Calculated properties

ZnNa2SiSe4 (I-4, #82) by DFT (r2SCAN) -> hole conductivity effective mass (directional harmonic mean) 0.588 m_0
ordered Hg0.25Cd0.75S0.75Te0.25 (R3m, #160) by DFT (PBEsol) -> compression modulus 54 GPa
ordered Ga0.2Al0.8P0.8As0.2 (R3m, #160) by DFT (r2SCAN) -> effective mass of electrons 0.33 m_0
AgPd7 (Fm-3m, #225) by RPA@r²SCAN -> E_f -0.06 eV atom⁻¹
IrU (P2_1/c, #14), +4.5% uniaxial strain along [010] by hybrid DFT (HSE06) -> magnetization M 1.01 μ_B/atom [experiment: unstrained IrU (P21/c): net moment = 0.25 μB/atom]
Hg7Se6Te (R3m, #160) by DFT (LDA) (remark: doubtful: it includes the strain energy of another functional's geometry) -> E_f -0.19 eV atom⁻¹
As2S7 (P-1, #2) by HSE06+D3(BJ) -> calculated direct band gap 2.127 eV
Ca3GeO5 (P-43m) by AM05 -> cell volume per atom 14.4 Å³/atom
Sn2CoLi4S7 (C2, #5) by MACE-MPA-0 (machine-learned potential) -> E_f -0.80 eV atom⁻¹
WNbSe2Te2 (P3m1, #156) by r²SCAN+rVV10 (remark: doubtful: the average over energy may be far from the value at the Fermi level itself, and can even change the other way) -> density of electronic states g(E) within roughly 0.4 eV on either side of the Fermi level 0.438 states/eV per atom
ordered ReSSe0.5Te0.5 (Pm, #6) by HSE12s -> calculated bandgap energy 0.00 eV
Sn3Ir4FeLa2 (P-4m2, #115), on the lattice of La2FeIr4Ge3 by hybrid DFT (HSE06) -> calculated bandgap energy 0.00 eV
TaV2C2 (Cmc21) by DFT (PBEsol) -> power reflection coefficient at 589 nm 51.44 %, n(589 nm) 3.097, k at 589 nm 2.954, n(193 nm) 2.159, k at 193 nm 2.302
TiZrWSe6 (Cm, #8) by rev-vdW-DF2 -> density of electronic states g(E) within roughly 0.2 eV on either side of the Fermi level 0.530 states/eV per atom
Hf4Pt4Zn3Cd (P-1), +2.4% biaxial strain in the (010) plane, other dimensions held by MACE-MPA-0 (machine-learned potential) -> ΔE vs. the undeformed cell 21.89 meV/atom, half-trace of the in-plane stress tensor (compression negative) 7.736 GPa
HfTiNb2Si8 (P2) by SevenNet-0 (machine-learned potential) -> cell volume per atom 15.1 Å³/atom